{"compound": "PbSe₃V", "space_group": "Pm3̄m", "method": "revPBE", "remark": "not the ground state; doubtful", "maximum site-projected spin moment [μB]": 1.308}
{"compound": "calcite-type ScBO3", "space_group": "R-3c", "lab value": "volume = 9.93 Å³/atom (diffraction)", "method": "PBEsol", "cell volume per atom [Å³/atom]": 9.9}
{"compound": "C₂SiZr", "space_group": "P6₃mc", "system": "-1.2% biaxial strain in the (0001) plane", "method": "PET-OMAD-S+D3(BJ) (machine-learned potential)", "cell volume per atom [Å³/atom]": 12.8}
{"compound": "cubic perovskite cesium calcium fluoride", "system": "+3% biaxial strain in the (001) plane", "method": "PBE", "energy relative to the unstrained structure [meV/atom]": 8.996, "average in-plane normal stress (+ tensile, − compressive) [GPa]": 2.637}
{"compound": "face-centered cubic copper", "lab value": "C44 = 75.7 GPa (fcc)", "method": "PBEsol", "C44 [GPa]": 104.4}
{"compound": "chromium(II) oxide", "space_group": "P4₂/mmc", "system": "+1.6% biaxial strain in the (001) plane", "method": "LDA+U", "maximum site-projected spin moment [μB]": 3.391}
{"compound": "BiSbSe₃", "system": "isolated sheet, +2.25% biaxial strain in its plane", "method": "PBEsol", "calculated VBM–CBM gap [eV]": 0.41}
{"compound": "Bi₃SbY₄", "space_group": "Pm3̄m", "system": "+4.5% shear strain between [110] and [001]", "method": "PBE", "remark": "without LO-TO splitting", "ω_max(Γ) [cm^-1]": 151}
{"compound": "BiCsO₂", "space_group": "C2/c", "system": "on the lattice of RbBiO2", "method": "PET-OMAD-S (machine-learned potential)", "remark": "without LO-TO splitting", "ω_max(Γ) [cm^-1]": 529}
{"compound": "ordered Cd₀.₂Zn₀.₈Te", "space_group": "I4̄m2", "system": "+1% uniaxial strain along [001]", "method": "bond-order (force field)", "cell volume per atom [Å³/atom]": 28.6}
{"compound": "niobium nitride", "space_group": "I4₁md", "system": "-1.5% biaxial strain in the (001) plane", "lab value": "unstrained NbN (Fm-3m): volume = 10.47 Å³/atom (diffraction)", "method": "PBE", "cell volume per atom [Å³/atom]": 10.7}
{"compound": "CHfP₃Ti₃", "space_group": "R3m", "system": "-1.5% uniaxial strain along [0001]", "method": "PBE", "cell volume per atom [Å³/atom]": 14.6}
{"compound": "ordered Al₀.₅Ga₀.₅P", "space_group": "P3m1", "system": "+1% biaxial strain in the (0001) plane", "method": "PBE", "hole effective mass (harmonic mean over directions) [m_e]": 0.333, "energy relative to the unstrained structure [meV/atom]": 2.007, "average in-plane normal stress (+ tensile, − compressive) [GPa]": 1.712}
{"compound": "CdSm₂YZn₄", "space_group": "R3̄m", "system": "-1% uniaxial strain along [0001]", "method": "PBE", "total magnetic moment per atom [μ_B/atom]": 1.50}
{"compound": "ReSSe", "space_group": "P6₃mc", "method": "PBE", "electronic DOS in a window of about ±0.2 eV centered on the Fermi energy [states/eV per atom]": 0.714}
{"compound": "GeIn₃S₇Sb", "space_group": "P3m1", "method": "rVV10", "remark": "doubtful: the gap is so narrow that the bands may be inverted", "hole effective mass (harmonic mean over directions) [m_e]": 0.479}